First-principles data

| formula | symmetry | system | functional | remark | result | experiment |
|---|---|---|---|---|---|---|
| PdAl | P213 | +2.25% shear strain between [110] and [001] | MS-PBEl | - | N(E) within ~0.2 eV of E_F 0.259 states/eV per atom | - |
| Cd2MnI6 | P-31m | - | optB86b-vdW | - | highest spin magnetic moment among all atomic sites 4.339 μ_B | - |
| HfRu2Ga | P4/mmm | - | GGA-PBEsol | - | single-crystal elastic constant C13 163.1 GPa; single-crystal elastic constant C33 337.4 GPa; single-crystal elastic constant C44 99.58 GPa; Drude plasma energy ħω_p averaged over directions 5.121 eV; ab-plane unscreened plasma frequency 4.613 eV; free-carrier plasma energy in the c direction 6.010 eV | - |
| LiMgInO3 | Imm2 | - | GGA-PBEsol | - | electron effective mass m* 0.31 mₑ | - |
| Ba4O3 | P-43m | - | DFT-LDA | without LO-TO splitting | highest Γ-point phonon frequency 345 cm⁻¹ | - |
| ScLaYAg | P4mm | - | DFT-LDA | - | E_f -0.13 eV per atom | - |
| Heusler YCu2In | Fm-3m | - | GGA-PBEsol | - | mean atomic volume 17.5 Å3/atom | volume 17.98 Å³/atom (diffraction) |
| V5Mo | Cmmm | - | HSE | - | N(E) within ~0.2 eV of E_F 1.013 states/eV per atom | - |
| L12 TiAl3 | - | (001) plane strained biaxially by +1% | WC | without LO-TO splitting | highest Γ-point phonon frequency 346 cm⁻¹ | - |
| Mg2GeO4 | Imma | external pressure of 8 GPa | r²SCAN | - | static ε_r 7.6 | - |
| Hf2OSe | R3m | - | GGA-PBEsol | - | lowest optical-branch frequency at the BZ center (negative for an imaginary mode) 93.59 cm⁻¹ | - |
| CaMgGa3 | I-4m2 | - | PET-MAD-S 1.6 (machine-learned potential) | - | bulk modulus B 52 GPa | - |